rhombohedral YRb2KI6 (R-3) was studied in DFT-r2SCAN, where its directional harmonic mean hole mass ⟨1/mh*⟩⁻¹ equals 0.941 m0, its Γ-point frequency of the computational cell's topmost phonon branch equals 157.3 1/cm and its mixing energy relative to Rb3YI6 and K3YI6 in the R-3 structure equals -5.320 meV per atom.

Within rev-vdW-DF2, trigonal GeSi5C6 (P3m1) (using the SnSi5C6 cell parameters) is found to have a calculated bandgap of 1.7 eV.

Within r2SCAN+D4, cubic Be4S3O (P-43m) is found to have a Γ-point frequency of the computational cell's topmost phonon branch of 717.7 1/cm.

monoclinic Pd2ScZn2 (C2/m) was studied in DFT-PBEsol, where its V/N equals 15 Å³ per atom.

tetragonal GaRhSr (P4/nmm) ((001) in-plane biaxial strain of +0.75%) was studied in HISS, where its V/N equals 24 Å³ per atom.

Within PET-OMAD-S (machine-learned potential), tetragonal TlRbCs2Cl4 (I4/mmm) (under uniaxial strain of +1% in the [001] direction) is found to have a V/N of 38 Å³ per atom.

rhombohedral Mo3NbW (R3m) was studied in DFT-HSE06, where its calculated bandgap equals 0.0 eV.

tetragonal NiIrZrSi2 (I-4m2) was studied in MS-PBEl, where its enthalpy of formation equals -0.8 eV atom⁻¹.

tetragonal Pd6YSb (P4/mmm) was studied in DFT-PBEsol (remark: without LO-TO splitting), where its ω_max(Γ) equals 200 1/cm.

Within DFT-HSE06, CdCN2 (R-3m) (+0.5% biaxial strain in the (0001) plane) is found to have a calculated Eg (direct) of 3.668 eV.

zinc-blende CdTe (F-43m) (+1.5% uniaxial strain along [110]) was studied in DFT-PBEsol (remark: without LO-TO splitting), where its ω_max(Γ) equals 141 1/cm. As measured, unstrained CdTe (F-43m) has a highest zone-centre phonon of 141 cm⁻¹ (Raman scattering).

Within DFT-PBEsol, tetragonal ordered SrS0.2Se0.8 (I4/mmm) (P = 2 GPa) is found to have a V/N of 28 Å³ per atom.

Within PET-OMAD-S (machine-learned potential), tetragonal AuRu2Y3 (P4/mmm) is found to have a bulk modulus of 102 GPa.

zincblende MgSe (F-43m) ((111) in-plane biaxial strain of +2.4%) was studied in DFT-r2SCAN, where its V/N equals 27 Å³ per atom.

Within DFT-r2SCAN, tetragonal AgPt2Ru (P4/mmm) is found to have a V/N of 15 Å³ per atom.

T′-CuLa2O4 ((001) in-plane biaxial strain of +2%) was studied in DFT-r2SCAN, where its bulk resistivity at room temperature equals 55 uOhm cm.